DFT results

According to vdW-DF3-opt1, the point defect Al_Zn in hexagonal CaZnGe [P6_3/mmc] (on 1 of 8 sublattice sites) has a DOS within ~0.4 eV of EF of 0.319 states/eV per atom.
At the PBEsol level, the (110) surface of L10 FeNi [P4/mmm] (5.2 Å film) shows a mean distance to the closest neighbouring atom of 2.442 Å, an extent of the slab's atomic coordinates along the surface normal of 3.457 Å and a shortest interatomic contact of 2.431 Å.
At the HSE06 level, a thin (110)-oriented layer of CaNbRh2 (thickness: approx. 9 Å, indexing: ordered cell, substitution: Sr for outermost Ca) shows a calculated bandgap energy of 0.00 eV.
At the r2SCAN level, 1T-PdTe2 shows a unit-cell edge length a of 4.069 Å and a lattice constant c of 5.220 Å. In the lab, PdTe2 (P-3m1) shows a = 4.037, c = 5.132 Å (merenskyite).
According to HSE06, the (101) surface plane of tetragonal Hf4IrAs [P4/mcc] (film 8.4 angstroms in thickness) (remark: doubtful: it includes the strain energy of another functional's geometry) has a surface energy σ of 1.87 J m-2.
According to r2SCAN, a neutral Ni vacancy (site 1 of 2) in CoNi2CuAl4 [P4mm] (32-atom cell) has a DOS within ~0.4 eV of EF of 0.320 states/eV per atom, a spin polarization near the Fermi level of 5.44 %, a cell spin magnetic moment of 2.322 μB and a largest on-site spin moment of 0.849 μB.
According to AM05, hexagonal Ta2Nb2VN5 [P-6m2] has a DOS within ~0.4 eV of EF of 0.152 states/eV per atom.
According to HSE06, monoclinic Bi3InSe6 [P2_1/m] has a calculated largest gap near EF of 0.977 eV and a calculated E_LUMO − E_HOMO of 0.977 eV. As measured, Bi1.5In0.5Se3 (alloy, R-3m) has a band gap of 0.6 eV (film, optical).